First-principles data

Pd$_2$Ni$_3$ (space group Immm, No. 71) (spins ferromagnetic) was studied in LDA, where its total magnetic moment per atom equals 0.53 Bohr magnetons per atom. Within LDA, Fe$_5$PtNi$_4$ (space group P4/mmm, No. 123) (+5.4% shear strain between [100] and [001]) is found to have a total magnetic moment per atom of 1.56 Bohr magnetons per atom. TiVO4 (space group P21/m) was studied in PBE, where its total magnetic moment per atom equals 0.17 Bohr magnetons per atom. Within r2SCAN, barium iron tantalate (Ba$_2$FeTaO$_6$) (space group P4/mmm, No. 123) (at 12 GPa) is found to have a total magnetic moment per atom of 0.47 Bohr magnetons per atom. Within AM05, Li2FeCoO4 (space group I-4m2) is found to have a total magnetic moment per atom of 0.45 Bohr magnetons per atom. Within PBE+U, Eu$_2$CoSi$_2$O$_7$ (space group P$\bar{4}$2$_1$m, No. 113) is found to have a total magnetic moment per atom of 0.92 Bohr magnetons per atom. Within LDA, KMnH$_3$ (space group Pm$\bar{3}$m, No. 221) (spins ferromagnetic) is found to have a total magnetic moment per atom of 0.74 Bohr magnetons per atom. PtNi$_2$TeO$_6$ (space group R3, No. 146) (-2.4% uniaxial strain along [11-20], other dimensions held) was studied in PBE, where its total magnetic moment per atom equals 0.40 Bohr magnetons per atom. Within PBEsol, CoAg$_3$ (space group Pmm2, No. 25) is found to have a total magnetic moment per atom of 0.43 Bohr magnetons per atom. FeCoB (space group Ima2) (-0.75% biaxial strain in the (001) plane) was studied in PBEsol, where its total magnetic moment per atom equals 0.96 Bohr magnetons per atom. V$_4$AlSe$_8$ (space group F$\bar{4}$3m, No. 216) was studied in HSE06, where its total magnetic moment per atom equals 0.38 Bohr magnetons per atom. Experimentally, Y2Mn2O7 (Fd-3m) has a saturation moment per atom of 0.4818 μB (powder, 5 K, magnetization versus field). Y2Mn2O7 (space group Fd-3m) was studied in PBE+U, where its total magnetic moment per atom equals 0.55 Bohr magnetons per atom. Measurements on unstrained CrTe (NiAs type, P63/mmc) find a saturation moment per atom of 1.15 μB. Within PBEsol, NiAs-type chromium(II) telluride (-2% biaxial strain in the (0001) plane) is found to have a total magnetic moment per atom of 1.66 Bohr magnetons per atom. Within r2SCAN+rVV10, La$_2$FeAlO$_6$ (space group Pmmm, No. 47) is found to have a total magnetic moment per atom of 0.45 Bohr magnetons per atom. Measurements on RuFeCoSi (F-43m) find a saturation moment per atom of 1.2 μB (5 K, isothermal magnetisation). quaternary Heusler RuFeCoSi was studied in revPBE, where its total magnetic moment per atom equals 1.14 Bohr magnetons per atom. VHI (space group P6$_3$/mmc, No. 194) (at 6 GPa) was studied in AM05, where its total magnetic moment per atom equals 1.00 Bohr magnetons per atom. In experiments on unstrained PtFe (L1_0, P4/mmm), the saturation moment per atom is 1.7 μB (approximate value, magnetometry). PtFe (space group R-3m) (-1% biaxial strain in the (0001) plane) was studied in r2SCAN (remark: not the ground state), where its total magnetic moment per atom equals 0.00 Bohr magnetons per atom. Within PBE, BiRuFe$_2$O$_6$ (space group R3, No. 146) (remark: not the ground state) is found to have a total magnetic moment per atom of 0.84 Bohr magnetons per atom. Within RPBE, MnFePdNi (space group Pmm2, No. 25) is found to have a total magnetic moment per atom of 1.93 Bohr magnetons per atom. MnCd$_2$Ge (space group P$\bar{4}$2m, No. 111) was studied in PBE, where its total magnetic moment per atom equals 0.40 Bohr magnetons per atom. In experiments on unstrained Fe5Si3 (D8_8 (Mn5Si3 type), P63/mcm), the saturation moment per atom is 0.606 μB (0 K). Within RPBE, Fe$_5$Si$_3$ (space group P6$_3$/mcm, No. 193) (-2% biaxial strain in the (0001) plane) is found to have a total magnetic moment per atom of 0.96 Bohr magnetons per atom. A sheet of AlVTe4 (+1.6% biaxial strain in its plane) was studied in PBEsol, where its total magnetic moment per atom equals 0.17 Bohr magnetons per atom. In the lab, Fe0.5Ni0.5 (alloy, Fm-3m) shows a saturation moment per atom of 1.69 μB (experimental value quoted from Swartzendruber et al.). NiFe (space group Pm-3m) was studied in vdW-DF-cx, where its total magnetic moment per atom equals 1.69 Bohr magnetons per atom. GdSb (space group I4/mmm) was studied in PBE, where its total magnetic moment per atom equals 0.00 Bohr magnetons per atom. Within LDA, LaMnZn$_2$ (space group P4/mmm, No. 123) (-2% uniaxial strain along [100]) is found to have a total magnetic moment per atom of 0.84 Bohr magnetons per atom. VMoS$_2$Se$_2$ (space group P3m1, No. 156) was studied in optB88-vdW, where its total magnetic moment per atom equals 0.13 Bohr magnetons per atom. In the lab, unstrained MnNiO3 (R-3) shows a saturation moment per atom of 0.152 μB (0 K). Within PBEsol+U, ilmenite-type MnNiO3 (space group R-3) (-0.8% biaxial strain in the (0001) plane) is found to have a total magnetic moment per atom of 0.20 Bohr magnetons per atom. Within MS2, MnMoN2 (space group P-6m2) (remark: not the ground state) is found to have a total magnetic moment per atom of 0.76 Bohr magnetons per atom. Within PBEsol, K$_2$OsCl$_4$Br$_2$ (space group Imm2, No. 44) (at 2 GPa) is found to have a total magnetic moment per atom of 0.22 Bohr magnetons per atom. In the lab, SrRuO3 (orthorhombic) shows a saturation moment per atom of 0.28 μB (low temperature). cubic perovskite monostrontium ruthenate was studied in HSE06 (remark: doubtful), where its total magnetic moment per atom equals 0.43 Bohr magnetons per atom. cerium monoxide (CeO) (space group R3m, No. 160) (at 6 GPa) was studied in PBEsol (remark: not the ground state), where its total magnetic moment per atom equals 0.05 Bohr magnetons per atom. Within PBE, VCr$_4$P$_3$ (space group I4/mcm, No. 140) is found to have a total magnetic moment per atom of 0.39 Bohr magnetons per atom.